First-principles data

We ran r2SCAN on the (112) surface of Ir4ZnAl3 in Pmmm and found that its WF is 5.09 eV. We ran diffusion Monte Carlo on cohesion (with LDA's fixed nodes, against r2SCAN+rVV10) on rock-salt SrTe in Fm-3m and found that its DMC correction to the cohesive energy is -0.16 eV per atom. When CaMgFe4 in F-43m is calculated with r2SCAN, the magnetic moment per atom is 1.66 μ_B/atom. We ran HSE06 on Be3N2 in Ia-3 and found that its calculated smallest direct band-gap energy Eg,dir is 4.57 eV. Measurements on Be3N2 (Ia-3) find a band gap of 3.8 eV (film, ellipsometry). When RbSc2F7 in Cmmm is calculated with r2SCAN+rVV10, the crystallographic density Dx is 3.63 g/cm^3, the signed distance to the hull of all other phases (positive above) is -12 meV atom⁻¹ and the E_coh is 5.65 eV per atom. We ran r2SCAN on the (111) surface of Zr2Ir in I4/mcm and found that its surface formation energy is 2.06 J/m^2. When Sr2CuSeO6 in C2/m is calculated with HSE06, the E_f is -1.64 eV per atom. We ran r2SCAN+U linear response on K3CoI5 in Pnma (transition: Néel) and found that its molecular-field Néel point from a linear-response calculation is 9.0 K, its θCW (linear response) is -9 K, its linear-response magnon bandwidth W is 2 meV and its spin-wave velocity vsw from linear-response theory is 1.3 km s⁻¹.